Calculated properties

With r2SCAN+rVV10, we obtain for TiSe3O8 in Ia-3, cubic a theoretical density of 4.36 g/cm^3, an E_compound − E_competing phases of 68 meV per atom and a cohesive energy of the solid of 4.36 eV atom⁻¹.
With QSGW, we obtain for VBe2N3 in Cc, monoclinic a calculated energy band gap of 3.1 eV.
Calculations on a (001)-oriented surface of SrBa4O4 in I4mm, tetragonal with DFT-r2SCAN yield a γ_surf of 0.2 J m-2.
Calculations on γ-TaON with DFT-r2SCAN yield a calculated energy band gap of 2.6 eV. In experiments on it, the band gap is 2.03 eV (powder, optical).